First-principles data

We ran DFT-HSE06 on orthorhombic TmFeO₃ (thulium orthoferrite) (space group Pnma) (r2SCAN-optimized structure) (remark: on the structure from r²SCAN) and found that its ion-clamped dielectric constant is 4.93. We ran r2SCAN, Reuss's bound at 300 K on MnP-type nickel monosilicide and found that its K0 is 171 GPa. In experiments on it, the bulk modulus is 165 GPa (powder, 300 K, synchrotron X-ray diffraction in a diamond anvil cell). We ran DFT-HSE06 on C15 CsBi₂ and found that its TD is 116 K. Measurements on it find a Debye temperature of 123 K (single crystal, calorimetric, low-temperature specific heat). When K2Sn2S5 (space group C2/c) (on the r2SCAN+rVV10 structure) is calculated with DD-r2SCANH with spin-orbit coupling, the calculated bandgap energy is 3.0 eV. When it is measured, the band gap is 2.36 eV (monoclinic). We ran LAK on skutterudite cobalt triarsenide (space group Im-3) and found that its E_f is -0.1 eV per atom. We ran HSE06+D3 on rock-salt cerium(III) nitride and found that its a is 5.112 Å. In experiments on it, a = 5.01 Å (NaCl type, structure type probable). We ran DFT-PBEsol on hexagonal Bi₃(TeO₆)(BO₃) (space group P6₃) and found that its a is 8.821 Å and its length of lattice vector c is 5.781 Å. In experiments on it, a = 8.751, c = 5.898 Å (293 K, diffraction). We ran vdW-DF-cx on lacunar spinel GaV4Se8 (space group F-43m) and found that its a is 10.094 Å. When it is measured, a = 10.135 Å (diffraction). When PbO-type ferrous telluride is calculated with optB86b-vdW, the a is 3.702 Å and the length of lattice vector c is 6.419 Å. When it is measured, a = 3.82, c = 6.29 Å (295 K, powder X-ray diffraction). We ran HSE06+D3 on AlB2-type zirconium boride and found that its isotropic shear modulus is 275 GPa, its isotropic Young's modulus is 614 GPa, its Poisson's ratio of a randomly oriented polycrystal is 0.119, its elastic stiffness constant C11 is 648 GPa, its elastic stiffness constant C12 is 51.4 GPa and its elastic stiffness constant C13 is 130 GPa. In experiments on it, the shear modulus is 220 GPa (ceramic), the Young's modulus is 495 GPa, the Poisson's ratio is 0.15 (hexagonal), the C11 is 567.8 GPa (single crystal, 300 K), the C12 is 56.9 GPa (single crystal, 300 K) and the C13 is 121 GPa (hexagonal). When perite (PbBiO₂Cl) is calculated with r2SCANh, the a is 5.634 Å, the unit cell dimension b is 12.496 Å and the length of lattice vector c is 5.574 Å. In experiments on it, a = 5.627, b = 12.425, c = 5.575 Å (diffraction, on the paper's own axes). We ran r2SCANh on tetragonal PdSe (palladium monoselenide) (space group P4₂/mbc) and found that its calculated bandgap energy is 0.9 eV. When PdSe (P42/m) is measured, the band gap is 0.2 eV (thermal gap). When hexagonal Co₂Al₅ (space group P6₃/mmc) is calculated with DFT-r2SCAN, the vT is 4.63 km/s and the TD is 640 K. Experimentally, it has a Debye temperature of 601 K (single crystal, calorimetric, relaxation calorimetry). When orthorhombic CsTmZnTe₃ (space group Cmcm) is calculated with revPBE, the a is 4.465 Å, the unit cell dimension b is 17.811 Å and the length of lattice vector c is 11.787 Å. As measured, it has a = 4.347, b = 16.712, c = 11.516 Å (153 K, diffraction, on the paper's own axes). We ran DFT-r2SCAN on bunsenite (nickelous oxide) (remark: in its own antiferromagnetic order) and found that its magnetization M is 0.0 μ_B/atom. We ran revPBE on scheelite zirconium orthogermanate and found that its E_f is -2.3 eV per atom. When sillenite-type Bi₁₂TiO₂₀ is calculated with DFT-r2SCAN, the E_f is -1.5 eV per atom. We ran MS2 on orthorhombic LaTe₃ (lanthanum tritelluride) (space group Cmcm) and found that its E_f is -1.2 eV per atom. We ran vdW-DF2 on zinc-blende indium monoarsenide (space group F-43m) and found that its TO(Γ) frequency is 181 1/cm. When InAs (F-43m) is measured, the zone-centre TO phonon is 27.1 meV (300 K). We ran revTPSS on Bi2O2Se (space group I4/mmm) and found that its a is 3.895 Å and its length of lattice vector c is 12.165 Å. When it is measured, a = 3.88, c = 12.16 Å (tetragonal layered). When orthorhombic BeAl₂O₄ (beryllium aluminium oxide) (space group Pnma) is calculated with revPBE+D3, the E_f is -2.9 eV per atom. In the lab, it shows a formation enthalpy of -2301 kJ/mol (298 K, Kubaschewski's thermochemical tables). We ran vdW-DF2 on hexagonal Ti₅Ge₃ (space group P6₃/mcm) and found that its magnetization M is 0.0 μ_B/atom. We ran r2SCAN0 on pyrope garnet Mg₃Al₂Si₃O₁₂ and found that its isotropic shear modulus is 98.5 GPa, its isotropic Young's modulus is 251 GPa, its Poisson's ratio of a randomly oriented polycrystal is 0.273, its elastic stiffness constant C11 is 318 GPa, its elastic stiffness constant C12 is 118 GPa and its elastic stiffness constant C13 is 118 GPa. Measurements on Mg3Al2Si3O12 (Ia-3d) find a shear modulus of 90 GPa (garnet, 298 K), a Poisson's ratio of 0.27 (pyrope, 298 K), a C11 of 296.2 GPa (garnet, Brillouin scattering) and a C12 of 117 GPa (pyrope, garnet, single crystal, 298 K). When SbF3 (space group Ama2) is calculated with AM05, the a is 6.985 Å, the unit cell dimension b is 7.950 Å and the length of lattice vector c is 5.239 Å. Measurements on SbF3 (Ama2) find a = 7.26, b = 7.46, c = 4.95 Å (diffraction, on the paper's own axes). We ran revPBE+D3 on orthorhombic LuFeO3 (space group Pnma) and found that its Fe spin magnetic moment ms is 3.54 μ_B. When LuFeO3 (P63cm) is measured, the ordered moment is 2.84 μB (for Fe, 6 K, neutron diffraction). When rhombohedral B₆P (boron subphosphide) (space group R-3m) is calculated with PBE0, the E_f is -0.3 eV per atom. In the lab, it shows a formation enthalpy of -129.7 kJ/mol (298 K, from white phosphorus; uncertainty up to 25 kcal/mol; assumed Debye temperature used, vapour equilibrium). We ran RPBE on hexagonal InGaO₃ and found that its E_f is -1.5 eV per atom. When Sc5Pb3 (space group P63/mcm) is calculated with DFT-PBE, the length of lattice vector c is 6.197 Å. Experimentally, it has a = 8.467, c = 6.158 Å (diffraction). When cubic perovskite rubidium cobalt trifluoride is calculated with MS2 (remark: without LO-TO splitting), the highest-frequency Γ mode without LO–TO splitting is 383 1/cm. Measurements on it find a highest zone-centre phonon of 372.6 cm⁻¹ (infrared reflectivity fit). We ran r2SCAN+D3 on rock-salt rubidium fluoride (space group Fm-3m) and found that its K0 is 32 GPa. As measured, RbF (Fm-3m) has a bulk modulus of 26.2 GPa (NaCl structure, 298 K, adiabatic). We ran MS2 on Fe2Ge3 (space group P-4c2) and found that its volume is 13 A^3/atom. We ran DFT-HSE06 on Th3P4-type Nd₃Te₄ and found that its volume is 31 A^3/atom. Experimentally, it has a volume of 29.95 Å³/atom (diffraction).